Computed values

SevenNet-0 (machine-learned potential) predicts that tetragonal La2VAlO6 in P4/mmm has a Voigt–Reuss–Hill shear modulus of 62.71 GPa, an isotropic Young's modulus in the Voigt–Reuss–Hill (VRH) scheme of 167.2 GPa, an elastic constant C11 of 284.9 GPa, an elastic constant C12 of 119.4 GPa, an elastic constant C13 of 101.7 GPa and an elastic constant C33 of 284.0 GPa.

vdW-DF-cx gives rhombohedral SnTe in R-3m (constrained to the GeTe lattice) a Voigt–Reuss–Hill shear modulus of 33.24 GPa, an isotropic Young's modulus in the Voigt–Reuss–Hill (VRH) scheme of 88.14 GPa, a ν_H of 0.326, a longitudinal sound speed in the polycrystalline material of 4.180 km/s, a transverse acoustic velocity v_T in polycrystalline form of 2.124 km/s and a Θ_D (elastic) of 234.1 K. Experimentally, unstrained SnTe (Fm-3m) has a shear modulus of 20.8 GPa (isotropic average of measured elastic constants), a Young's modulus of 51.2 GPa (ultrasonic pulse echo), a Poisson's ratio of 0.267 (isotropic average of measured elastic constants), a longitudinal speed of sound of 3.23 km/s (298 K) and a transverse speed of sound of 1750 m/s (ultrasonic pulse echo). Experimentally, unstrained SnTe (cubic, Fm-3m) has a Debye temperature of 132 K.